[HLE17] CaF2 (Pnma): average electron effective mass = 1.64 m_0
[r2SCAN] Ni2AuCuIn8 (P422): mean density of states in a window of roughly ±0.4 eV centred on E_F = 0.405 states/eV per atom, single-crystal elastic constant C11 = 123.7 GPa, single-crystal elastic constant C12 = 60.08 GPa, single-crystal elastic constant C13 = 65.10 GPa, single-crystal elastic constant C33 = 126.5 GPa
[SevenNet-l3i5 (machine-learned potential)] CoPt (P-3m1), +1% biaxial strain in the (0001) plane (remark: doubtful: it relaxed to a cell whose proportions differ from the given one's by over 8%): cell volume per atom = 14.1 Å³ per atom [experiment: unstrained CoPt (P4/mmm): volume 13.34 Å³/atom (diffraction)]
[r2SCAN] RbKP6 (P4/mcc): heat of formation = 0.01 eV atom⁻¹
[HSE06] Bi2ScS4Cl (C2/m), at 1.5 GPa: theoretical bandgap energy = 2.56 eV
[PET-MAD-S 1.6 (machine-learned potential)] GeSe (F-43m) (remark: doubtful: it includes the strain energy of another functional's geometry): heat of formation = 0.11 eV atom⁻¹ [experiment: GeSe (Pnma): formation enthalpy -50.3 kJ/mol (298.15 K)]
[HSE06] CoAg2Sb8 (P-1): theoretical bandgap energy = 0.00 eV
[Stillinger-Weber (force field)] Cd5Se4Te (R3m), -0.5% biaxial strain in the (11-20) plane: energy difference ΔE with respect to the unstrained lattice = 0.450 meV per atom, average in-plane normal stress (+ tensile, − compressive) = -0.501 GPa